Relaxed structures from a DFT study of K on Si's site in HfSiO4 (I41/amd)

They can include metastable forms and reference structures, such as a clean host or a free molecule. Learned potentials proposed many of the starting structures, and made any amorphous part.

A periodic cell (Hf42KO168Si41, charge +1), relaxed in r2SCAN with forces of up to 0.14 eV/Å left:
252
Lattice="-13.1625 0 5.9708 -6.5812 -13.1625 0 3.2906 3.2906 14.927" pbc="T T T"
O -4.537 -8.253 0.337
Si -3.284 -4.949 0.743
O -6.727 -10.413 1.119
O -9.855 -12.723 1.81
O -7.732 -11.278 1.823
O -3.299 -6.164 1.822
O -3.261 -3.722 1.816
Si -6.58 -4.918 2.243
Hf -3.306 -1.641 2.232
O -7.808 -8.237 2.647
O -5.383 -8.247 2.639
O -1.159 -1.62 2.575
O -5.363 -1.648 2.651
O -7.867 -11.164 3.231
O -11.98 -11.541 3.331
O -7.797 -4.921 3.318
O -5.359 -4.92 3.312
Hf -9.936 -11.488 3.722
Si -6.589 -8.236 3.733
Hf -9.864 -4.938 3.732
Hf -3.294 -4.939 3.727
Si -6.582 -1.655 3.731
O -9.934 -9.422 4.132
O -9.884 -7.001 4.145
O -3.3 -6.999 4.146
O -3.256 -2.85 4.12
O -3.269 -0.427 4.112
O -9.885 -2.861 4.161
O 0.009 -0.431 4.737
O -13.171 -9.486 4.803
O -13.173 -7.067 4.803
O -6.578 -6.996 4.788
O -6.579 -2.868 4.811
O -6.587 -0.442 4.812
O -6.585 -9.405 4.854
Hf -13.16 -11.549 5.235
Hf -6.425 -11.484 5.153
Si -9.887 -8.219 5.223
Hf -13.163 -5.052 5.183
Hf -6.578 -4.945 5.226
Si -9.885 -1.647 5.242
Si -3.27 -1.635 5.207
O -8.618 -11.509 5.527
O -15.258 -11.519 5.623
O -11.067 -11.526 5.63
O -11.1 -4.95 5.646
O -8.66 -4.94 5.633
O -4.502 -4.917 5.627
O -2.071 -4.932 5.629
O -17.739 -11.527 5.697
O -15.253 -8.246 6.304
O -11.099 -8.237 6.306
O -8.664 -8.218 6.293
O -4.495 -8.222 6.314
O -11.123 -1.657 6.315
O -8.667 -1.659 6.322
O -4.492 -1.641 6.281
O -2.057 -1.641 6.288
Si -16.446 -11.504 6.726
Si -9.798 -11.519 6.663
Hf -13.171 -8.3 6.718
Hf -6.581 -8.237 6.716
Si -9.872 -4.952 6.716
Si -3.287 -4.924 6.708
Hf -13.185 -1.989 6.692
Hf -6.562 -1.663 6.708
O -13.16 -10.346 7.124
O -6.543 -10.297 7.143
O -13.157 -6.254 7.126
O -6.576 -6.154 7.121
O -13.179 -3.885 7.115
O -6.578 -3.725 7.13
O -6.578 0.403 7.125
O 0.033 0.413 7.121
K -18.995 -12.659 7.744
O -16.428 -10.297 7.802
O -9.813 -10.31 7.759
O -9.87 -6.166 7.794
O -3.288 -6.137 7.786
O -9.869 -3.735 7.797
O -3.282 -3.707 7.788
O -9.884 0.411 7.784
O -3.226 0.43 7.753
Si -13.143 -11.553 8.22
Hf -16.454 -8.245 8.222
Hf -9.867 -8.243 8.196
Hf -3.283 -8.218 8.194
Si -13.16 -5.084 8.235
Si -6.576 -4.945 8.207
Hf -9.81 -1.682 8.236
Hf -3.268 -1.633 8.194
Si 0.041 1.633 8.197
O -14.375 -8.256 8.624
O -11.942 -8.274 8.626
O -7.794 -8.229 8.615
O -5.352 -8.22 8.629
O -11.937 -1.786 8.61
O -7.767 -1.663 8.625
O -5.341 -1.645 8.611
O -1.199 -1.649 8.618
O -14.341 -11.542 9.305
O -11.903 -11.538 9.268
O -14.38 -4.997 9.287
O -11.939 -4.991 9.286
O -7.793 -4.945 9.286
O -5.36 -4.938 9.286
O -1.179 1.631 9.282
O 1.25 1.632 9.301
O -18.401 -11.405 9.522
Si -13.159 -8.259 9.706
Si -6.578 -8.228 9.694
Hf -9.86 -4.96 9.704
Hf -3.288 -4.915 9.683
Si -13.153 -1.699 9.703
Si -6.547 -1.654 9.704
Si 0.015 -1.65 9.702
Hf -3.256 1.642 9.672
Hf -16.466 -11.496 9.792
O -9.864 -9.456 10.1
O -16.411 -9.421 10.135
O -9.875 -7.024 10.109
O -3.274 -6.986 10.09
O -9.845 -2.884 10.123
O -3.283 -2.851 10.11
O -9.863 -0.457 10.109
O -3.273 -0.422 10.097
O -13.154 -9.463 10.796
O -6.58 -9.444 10.778
O -13.158 -7.033 10.779
O -6.589 -7.013 10.778
O -13.188 -2.896 10.778
O -6.563 -2.87 10.779
O -6.554 -0.442 10.786
O 0.021 -0.437 10.786
Si -3.282 -8.203 11.145
Si -16.443 -8.207 11.205
Si -9.883 -8.242 11.183
Hf -13.16 -4.965 11.211
Hf -6.578 -4.939 11.192
Si -9.86 -1.66 11.201
Si -3.283 -1.632 11.185
Hf -6.555 1.631 11.195
Hf 0.013 1.64 11.187
O -8.65 -4.95 11.606
O -11.084 -4.946 11.603
O -4.505 -4.92 11.606
O -2.074 -4.909 11.605
O -4.488 1.644 11.599
O -2.054 1.647 11.598
O -15.184 -11.531 11.652
O 2.083 1.706 11.668
O -17.607 -11.534 11.756
O -4.504 -8.192 12.227
O -15.227 -8.208 12.284
O -11.089 -8.239 12.273
O -8.666 -8.235 12.263
O -11.082 -1.651 12.273
O -8.645 -1.651 12.281
O -4.495 -1.632 12.271
O -2.069 -1.636 12.269
Hf -13.158 -8.243 12.696
Hf -6.621 -8.234 12.666
Si -9.869 -4.942 12.684
Si -3.289 -4.874 12.675
Hf -0.002 -1.657 12.684
Hf -13.153 -1.638 12.69
Hf -6.572 -1.645 12.691
Si -3.274 1.652 12.674
Si -9.783 1.635 12.765
O -13.149 -10.306 13.122
O -6.582 -10.306 13.098
O -13.157 -6.157 13.099
O -6.581 -6.157 13.099
O -13.154 -3.723 13.1
O -6.571 -3.719 13.096
O -6.565 0.421 13.118
O 0.008 0.416 13.101
O -16.374 -10.3 13.821
O -9.857 -10.3 13.763
O -9.869 -6.159 13.764
O -3.28 -6.1 13.76
O -9.873 -3.725 13.76
O -3.297 -3.688 13.779
O -9.792 0.417 13.835
O -3.273 0.44 13.762
Hf -3.336 -8.105 13.994
Hf -9.869 -8.23 14.177
Si -13.16 -4.938 14.179
Si -6.587 -4.934 14.174
Hf -9.859 -1.654 14.191
Hf -3.287 -1.618 14.175
Si -6.571 1.638 14.197
Si 0.002 1.637 14.171
O -5.369 -8.243 14.528
O -14.372 -8.224 14.599
O -11.938 -8.232 14.601
O -7.789 -8.241 14.571
O -7.789 -1.653 14.601
O -11.93 -1.649 14.597
O -5.355 -1.64 14.6
O -1.211 -1.643 14.592
O -7.807 -4.91 15.247
O 1.234 1.614 15.247
O -14.376 -4.936 15.258
O -11.946 -4.942 15.26
O -5.37 -4.947 15.258
O -7.774 1.638 15.303
O -5.351 1.642 15.273
O -1.2 1.648 15.266
Si -13.158 -8.23 15.676
Si -6.569 -8.205 15.658
Hf -9.877 -4.941 15.662
Hf -3.316 -4.882 15.708
Si -6.574 -1.643 15.678
Hf -9.85 1.647 15.716
Hf -3.29 1.649 15.664
O -16.443 -9.434 16.084
O -9.87 -9.449 16.083
O -9.877 -7.016 16.085
O -9.873 -2.868 16.08
O -3.297 -2.85 16.095
O -9.864 -0.423 16.132
O -3.284 -0.42 16.082
O -6.742 -6.985 16.724
O -13.161 -9.441 16.767
O -13.163 -7.015 16.759
O -13.158 -2.867 16.754
O -6.571 -2.861 16.756
O -6.585 -0.43 16.766
Si -9.888 -8.234 17.16
Hf -13.168 -4.939 17.162
Hf -6.61 -4.934 17.165
Si -9.869 -1.664 17.17
Hf -6.578 1.644 17.183
O -11.106 -4.966 17.579
O -8.677 -4.939 17.566
O -4.509 1.643 17.584
O -8.653 1.706 17.649
O -15.247 -8.203 18.227
O -11.104 -8.241 18.24
O -11.083 -1.691 18.253
O -8.656 -1.687 18.256
Si -9.886 -4.985 18.646
Hf -13.147 -8.231 18.655
Si -9.872 1.7 18.726
O -13.192 -6.17 19.08
O -13.176 -3.732 19.078
O -6.589 2.869 19.101
O -9.879 0.394 19.729
O -9.879 2.879 19.902
Si -13.185 -4.95 20.159
O -11.935 -1.673 20.562

A periodic cell (Hf42KO168Si41, charge +3), relaxed in r2SCAN with forces of up to 0.11 eV/Å left:
252
Lattice="-13.1625 0 5.9708 -6.5812 -13.1625 0 3.2906 3.2906 14.927" pbc="T T T"
O -4.537 -8.264 0.36
Si -3.283 -4.935 0.748
O -6.725 -10.483 1.146
O -9.883 -12.719 1.819
O -7.698 -11.392 1.822
O -3.296 -6.156 1.826
O -3.265 -3.717 1.829
Si -6.579 -4.93 2.249
Hf -3.31 -1.638 2.239
O -7.809 -8.248 2.648
O -1.172 -1.578 2.594
O -5.381 -8.335 2.676
O -5.364 -1.645 2.657
O -7.819 -11.223 3.239
O -11.995 -11.53 3.321
O -7.795 -4.934 3.325
O -5.358 -4.934 3.319
Hf -9.972 -11.487 3.691
Hf -9.866 -4.938 3.736
Hf -3.293 -4.926 3.738
Si -6.584 -1.657 3.734
Si -6.609 -8.273 3.752
O -9.918 -9.436 4.139
O -9.877 -7.008 4.142
O -3.308 -7.011 4.13
O -3.253 -2.839 4.127
O -3.27 -0.408 4.129
O -9.884 -2.859 4.162
O -0.007 -0.345 4.732
O -13.18 -9.475 4.802
O -13.178 -7.053 4.808
O -6.573 -7.028 4.803
O -6.572 -2.87 4.814
O -6.595 -0.439 4.809
O -6.667 -9.458 4.872
Hf -13.18 -11.539 5.207
Si -9.881 -8.222 5.223
Hf -13.16 -5.021 5.194
Hf -6.577 -4.946 5.219
Si -9.873 -1.643 5.239
Si -3.266 -1.627 5.215
Hf -6.723 -11.496 5.418
O -15.261 -11.494 5.607
O -11.115 -11.524 5.627
O -8.719 -11.507 5.561
O -11.096 -4.951 5.647
O -8.654 -4.945 5.638
O -4.501 -4.919 5.626
O -2.071 -4.928 5.63
O -17.771 -11.58 5.728
O -15.263 -8.271 6.316
O -4.498 -8.289 6.261
O -11.093 -8.232 6.305
O -8.66 -8.221 6.302
O -8.653 -1.662 6.319
O -11.095 -1.63 6.333
O -4.485 -1.642 6.29
O -2.046 -1.632 6.292
Si -16.455 -11.525 6.676
Si -9.899 -11.522 6.705
Hf -13.159 -8.268 6.71
Hf -6.582 -8.203 6.722
Si -9.869 -4.959 6.715
Si -3.288 -4.925 6.71
Hf -13.171 -1.911 6.718
Hf -6.549 -1.669 6.705
O -13.106 -10.33 7.118
O -13.158 -6.221 7.127
O -6.568 -6.151 7.123
O -13.165 -3.827 7.131
O -6.572 -3.725 7.129
O -6.521 0.406 7.117
O -6.575 -10.326 7.181
O -0.104 0.413 7.187
O -16.489 -10.35 7.819
O -9.827 -10.306 7.772
O -9.868 -6.164 7.803
O -3.301 -6.15 7.775
O -9.874 -3.736 7.795
O -3.281 -3.713 7.794
O -9.78 0.432 7.787
O -3.242 0.423 7.771
Si -12.97 -11.544 8.173
Hf -16.448 -8.202 8.213
Hf -9.864 -8.233 8.205
Hf -3.281 -8.212 8.178
Si -13.158 -5.042 8.231
Si -6.574 -4.938 8.211
Hf -9.802 -1.71 8.213
Hf -3.268 -1.646 8.21
Si 0.03 1.622 8.275
K -18.789 -12.316 8.36
O -14.362 -8.252 8.604
O -11.934 -8.263 8.624
O -7.784 -8.231 8.613
O -5.353 -8.229 8.606
O -11.951 -1.653 8.606
O -1.198 -1.676 8.632
O -7.764 -1.645 8.624
O -5.337 -1.644 8.618
O -14.153 -11.529 9.291
O -11.802 -11.533 9.28
O -14.377 -4.975 9.291
O -11.94 -4.965 9.291
O -7.795 -4.934 9.285
O -5.36 -4.936 9.292
O 1.27 1.611 9.31
O -1.169 1.652 9.347
Hf -16.067 -11.493 9.588
Si -13.151 -8.253 9.699
Si -6.568 -8.232 9.695
Hf -9.862 -4.954 9.711
Hf -3.29 -4.923 9.696
Si 0.016 -1.653 9.718
Si -13.171 -1.643 9.714
Si -6.544 -1.644 9.706
Hf -3.204 1.643 9.716
O -9.848 -9.453 10.111
O -16.284 -9.431 10.076
O -9.873 -7.017 10.113
O -3.278 -6.998 10.084
O -3.287 -2.858 10.119
O -9.867 -2.841 10.103
O -9.834 -0.397 10.083
O -3.254 -0.426 10.115
O -17.961 -11.319 10.52
O -13.142 -9.467 10.785
O -6.561 -9.448 10.78
O -13.159 -7.03 10.775
O -6.581 -7.014 10.774
O -6.565 -2.857 10.786
O -13.177 -2.846 10.784
O -6.547 -0.417 10.779
O 0.023 -0.434 10.796
Si -3.286 -8.217 11.139
Si -16.42 -8.233 11.176
Si -9.874 -8.235 11.187
Hf -13.16 -4.958 11.198
Hf -6.577 -4.939 11.194
Si -9.863 -1.617 11.184
Si -3.277 -1.64 11.197
Hf -6.457 1.641 11.237
Hf 0.035 1.64 11.239
O -15.244 -11.505 11.564
O -11.087 -4.932 11.599
O -8.655 -4.934 11.6
O -4.506 -4.935 11.617
O -2.078 -4.925 11.614
O -4.452 1.643 11.626
O -2.03 1.644 11.634
O 2.103 1.704 11.675
O -11.19 1.283 11.873
O -4.501 -8.21 12.229
O -15.224 -8.205 12.274
O -11.087 -8.24 12.27
O -8.661 -8.23 12.267
O -11.093 -1.619 12.254
O -8.651 -1.627 12.266
O -4.495 -1.629 12.278
O -2.067 -1.648 12.285
Hf -13.152 -8.228 12.692
Hf -6.616 -8.23 12.668
Si -9.871 -4.937 12.68
Si -3.29 -4.897 12.69
Hf -13.155 -1.679 12.719
Hf -6.571 -1.655 12.691
Hf 0.003 -1.662 12.698
Si -9.752 1.615 12.748
Si -3.24 1.649 12.711
O -13.154 -10.314 13.107
O -6.571 -10.306 13.111
O -13.161 -6.153 13.09
O -6.585 -6.156 13.096
O -13.157 -3.727 13.099
O -6.577 -3.72 13.098
O -6.578 0.436 13.105
O 0.023 0.418 13.118
O -16.421 -10.3 13.745
O -9.85 -10.299 13.78
O -9.872 -6.152 13.759
O -3.278 -6.12 13.786
O -9.877 -3.716 13.755
O -3.299 -3.705 13.792
O -9.793 0.413 13.806
O -3.265 0.434 13.784
Hf -3.342 -8.143 14.015
Hf -9.869 -8.224 14.174
Si -13.165 -4.945 14.181
Si -6.592 -4.938 14.175
Hf -9.854 -1.669 14.187
Hf -3.284 -1.629 14.183
Si -6.571 1.641 14.202
Si 0.01 1.64 14.189
O -5.373 -8.245 14.534
O -14.378 -8.234 14.585
O -11.944 -8.232 14.589
O -7.795 -8.234 14.573
O -11.936 -1.639 14.593
O -7.791 -1.648 14.594
O -5.358 -1.64 14.598
O -1.211 -1.647 14.602
O -5.373 -4.952 15.26
O -14.382 -4.941 15.258
O -11.95 -4.941 15.258
O -7.81 -4.913 15.25
O -7.789 1.646 15.286
O -5.354 1.639 15.272
O -1.199 1.646 15.276
O 1.236 1.627 15.268
Si -13.164 -8.233 15.662
Si -6.577 -8.211 15.655
Hf -9.883 -4.943 15.663
Hf -3.328 -4.892 15.714
Si -6.576 -1.641 15.677
Hf -9.841 1.644 15.731
Hf -3.287 1.644 15.679
O -16.443 -9.442 16.06
O -9.878 -9.45 16.082
O -9.884 -7.013 16.076
O -9.875 -2.863 16.077
O -3.287 -2.871 16.109
O -9.86 -0.421 16.121
O -3.286 -0.433 16.09
O -13.171 -7.02 16.75
O -6.709 -6.992 16.732
O -13.166 -9.445 16.754
O -13.15 -2.869 16.766
O -6.574 -2.859 16.755
O -6.589 -0.428 16.765
Si -9.904 -8.231 17.145
Hf -13.174 -4.939 17.164
Hf -6.615 -4.929 17.163
Si -9.869 -1.659 17.169
Hf -6.57 1.64 17.184
O -11.111 -4.961 17.578
O -8.679 -4.939 17.57
O -4.509 1.636 17.586
O -8.647 1.709 17.647
O -15.253 -8.222 18.227
O -11.113 -8.236 18.229
O -11.079 -1.676 18.256
O -8.656 -1.678 18.255
Hf -13.157 -8.235 18.617
Si -9.893 -4.971 18.647
Si -9.856 1.696 18.738
O -13.212 -6.185 19.087
O -13.176 -3.742 19.09
O -6.577 2.874 19.097
O -9.857 0.409 19.752
O -9.876 2.874 19.915
Si -13.194 -4.963 20.163
O -11.934 -1.664 20.572

A periodic cell (Hf42KO168Si41, charge -2, atomic moments summing to 0.9 μB), relaxed in r2SCAN:
252
Lattice="-13.1625 0 5.9708 -6.5812 -13.1625 0 3.2906 3.2906 14.927" pbc="T T T"
O -4.459 -8.084 0.296
Si -3.287 -4.937 0.737
O -6.157 -10.127 0.769
O -6.548 -12.777 0.927
O -9.891 -12.716 1.834
O -3.268 -6.142 1.827
O -3.295 -3.716 1.815
Si -6.577 -4.936 2.22
Hf -3.282 -1.657 2.24
K -7.407 -11.082 2.286
O -7.789 -8.333 2.627
O -5.378 -1.653 2.625
O -5.342 -8.191 2.653
O -1.242 -1.561 2.696
O -12.106 -11.531 3.318
O -7.794 -4.936 3.304
O -5.363 -4.93 3.305
O -5.381 -11.527 3.561
Hf -10.116 -11.547 3.704
Si -6.568 -8.242 3.709
Hf -9.869 -4.94 3.726
Hf -3.284 -4.947 3.718
Si -6.58 -1.644 3.722
O -9.918 -9.468 4.144
O -9.846 -7.031 4.132
O -3.283 -7.001 4.147
O -9.861 -2.876 4.132
O -3.281 -2.88 4.147
O -3.49 -0.47 4.129
O -8.21 -11.797 4.205
O -13.159 -9.454 4.8
O -6.59 -9.431 4.828
O -13.155 -7.014 4.803
O -6.605 -7.008 4.777
O -6.577 -2.862 4.797
O -6.587 -0.427 4.806
O 0.1 -0.485 4.89
Si -9.876 -8.248 5.218
Hf -13.163 -4.919 5.237
Hf -6.583 -4.945 5.201
Si -9.862 -1.651 5.204
Si -3.328 -1.656 5.219
Hf -13.224 -11.519 5.253
Hf -6.445 -11.539 5.295
O -17.594 -11.611 5.546
O -11.039 -11.524 5.629
O -11.081 -4.947 5.625
O -8.657 -4.936 5.625
O -4.514 -4.94 5.628
O -2.075 -4.938 5.627
O -15.22 -11.51 5.675
O -8.458 -11.359 6.146
O -8.67 -8.25 6.309
O -15.209 -8.237 6.275
O -11.093 -8.219 6.297
O -4.505 -8.212 6.304
O -11.067 -1.661 6.282
O -4.525 -1.683 6.32
O -8.646 -1.636 6.283
O -2.094 -1.592 6.281
Si -16.481 -11.523 6.722
Hf -13.163 -8.221 6.715
Hf -6.584 -8.243 6.699
Si -9.871 -4.93 6.708
Si -3.293 -4.935 6.7
Hf -6.594 -1.649 6.718
Hf -13.15 -1.505 6.66
Si -9.908 -11.492 6.803
O -13.142 -10.305 7.129
O -13.162 -6.16 7.128
O -6.602 -6.158 7.102
O -13.174 -3.725 7.112
O -6.603 -3.724 7.108
O -6.57 0.434 7.131
O -6.426 -10.261 7.201
O 0.109 0.403 7.199
O -16.499 -10.284 7.766
O -9.874 -6.147 7.786
O -3.289 -6.147 7.781
O -9.868 -3.715 7.788
O -3.289 -3.713 7.773
O -9.901 0.428 7.799
O -3.399 0.431 7.843
O -10.023 -10.279 7.873
Si -13.186 -11.515 8.226
Si -6.551 -11.509 8.226
Hf -16.473 -8.237 8.194
Hf -9.884 -8.214 8.215
Hf -3.303 -8.222 8.215
Si -13.165 -4.924 8.191
Si -6.599 -4.944 8.181
Hf -9.899 -1.624 8.203
Hf -3.3 -1.633 8.206
O -14.386 -8.23 8.611
O -11.953 -8.207 8.625
O -7.808 -8.233 8.614
O -5.366 -8.187 8.627
O -5.377 -1.654 8.623
O -11.945 -1.648 8.615
O -7.808 -1.643 8.61
O -1.219 -1.632 8.604
O -5.377 -4.938 9.244
O -14.396 -11.51 9.29
O -11.966 -11.52 9.31
O -14.378 -4.938 9.279
O -11.948 -4.94 9.277
O -7.808 -4.939 9.271
O 1.226 1.644 9.327
O -1.225 1.662 9.266
Hf -16.622 -11.517 9.728
Hf -9.89 -11.505 9.727
Si -13.177 -8.218 9.695
Si -6.59 -8.221 9.691
Hf -9.883 -4.921 9.69
Hf -3.297 -4.921 9.659
Si -13.151 -1.621 9.7
Si -6.599 -1.643 9.694
Si -0.005 -1.639 9.687
O -16.456 -9.434 10.115
O -9.871 -9.427 10.135
O -9.877 -6.996 10.111
O -3.309 -6.993 10.108
O -9.874 -2.866 10.117
O -3.286 -2.837 10.081
O -9.869 -0.439 10.127
O -3.285 -0.416 10.121
O -13.159 -9.429 10.781
O -6.597 -9.438 10.769
O -13.178 -7.003 10.774
O -6.604 -7 10.764
O -13.174 -2.876 10.752
O -6.606 -2.861 10.768
O -6.583 -0.435 10.78
O -0.009 -0.425 10.77
Hf -13.178 -11.514 11.169
Si -16.456 -8.224 11.189
Si -9.872 -8.206 11.197
Si -3.32 -8.211 11.198
Hf -13.167 -4.924 11.175
Hf -6.593 -4.929 11.166
Si -9.866 -1.65 11.199
Si -3.286 -1.639 11.185
Hf 0.009 1.652 11.185
O -2.082 -4.871 11.539
O -4.529 -4.831 11.51
O -11.093 -4.932 11.602
O -8.664 -4.927 11.596
O -4.502 1.65 11.607
O -2.069 1.652 11.607
O -17.58 -11.526 11.733
O -15.169 -11.512 11.655
O -4.553 -8.23 12.24
O -15.241 -8.226 12.271
O -11.094 -8.206 12.271
O -8.659 -8.207 12.273
O -11.064 -1.675 12.301
O -8.645 -1.649 12.276
O -4.507 -1.64 12.256
O -2.068 -1.636 12.26
Si -3.32 -4.871 12.592
Hf -13.178 -8.224 12.677
Hf -6.566 -8.216 12.674
Si -9.876 -4.933 12.678
Hf -13.152 -1.638 12.674
Hf -6.577 -1.641 12.679
Hf 0.005 -1.637 12.671
Si -9.769 1.645 12.747
Si -3.286 1.649 12.684
O -13.136 -10.289 13.103
O -6.575 -10.291 13.094
O -13.157 -6.15 13.087
O -6.598 -6.142 13.072
O -13.162 -3.718 13.081
O -6.577 -3.717 13.092
O -6.556 0.424 13.101
O 0.002 0.436 13.091
O -3.398 -6.117 13.567
O -3.291 -3.674 13.694
O -16.389 -10.294 13.813
O -9.874 -10.292 13.755
O -9.878 -6.151 13.756
O -9.864 -3.727 13.767
O -9.802 0.422 13.815
O -3.284 0.433 13.76
Hf -9.902 -8.224 14.159
Hf -3.228 -8.22 14.238
Si -13.16 -4.931 14.16
Si -6.584 -4.939 14.166
Hf -9.867 -1.651 14.186
Hf -3.285 -1.641 14.179
Si -6.561 1.647 14.168
Si 0.003 1.653 14.173
O -14.395 -8.21 14.579
O -11.966 -8.218 14.582
O -7.844 -8.237 14.589
O -5.394 -8.167 14.612
O -11.937 -1.67 14.602
O -7.79 -1.662 14.592
O -5.36 -1.644 14.582
O -1.21 -1.637 14.581
O -14.381 -4.928 15.227
O -11.947 -4.926 15.246
O -7.804 -4.946 15.248
O -1.222 1.662 15.245
O -5.379 -4.958 15.251
O -7.772 1.643 15.251
O -5.349 1.641 15.252
O 1.202 1.646 15.261
Hf -3.243 -4.974 15.533
Si -13.186 -8.218 15.66
Si -6.632 -8.227 15.65
Hf -9.876 -4.936 15.662
Si -6.571 -1.651 15.664
Hf -9.856 1.641 15.684
Hf -3.286 1.642 15.667
O -16.463 -9.434 16.092
O -9.935 -9.444 16.074
O -9.927 -7.009 16.074
O -9.863 -2.878 16.085
O -3.288 -2.837 16.056
O -9.867 -0.451 16.085
O -3.29 -0.412 16.083
O -13.183 -9.443 16.725
O -13.183 -6.996 16.727
O -13.174 -2.856 16.733
O -6.568 -2.871 16.743
O -6.569 -0.44 16.744
O -6.651 -7.029 16.767
Si -10 -8.228 17.141
Hf -13.17 -4.928 17.142
Hf -6.574 1.642 17.145
Hf -6.572 -4.929 17.155
Si -9.867 -1.661 17.166
O -11.087 1.596 17.55
O -8.644 1.589 17.531
O -11.085 -4.943 17.568
O -8.654 -4.944 17.568
O -4.507 1.646 17.572
O -15.241 -8.206 18.206
O -11.182 -8.221 18.239
O -11.089 -1.659 18.233
O -8.643 -1.67 18.234
Si -9.861 1.598 18.614
Hf -13.215 -8.233 18.652
Si -9.87 -4.939 18.652
O -13.123 -3.708 19.027
O -6.566 2.838 19.029
O -13.183 -6.138 19.056
O -9.85 2.844 19.605
O -9.863 0.392 19.692
Si -13.132 -4.91 20.122
O -11.949 -1.652 20.551
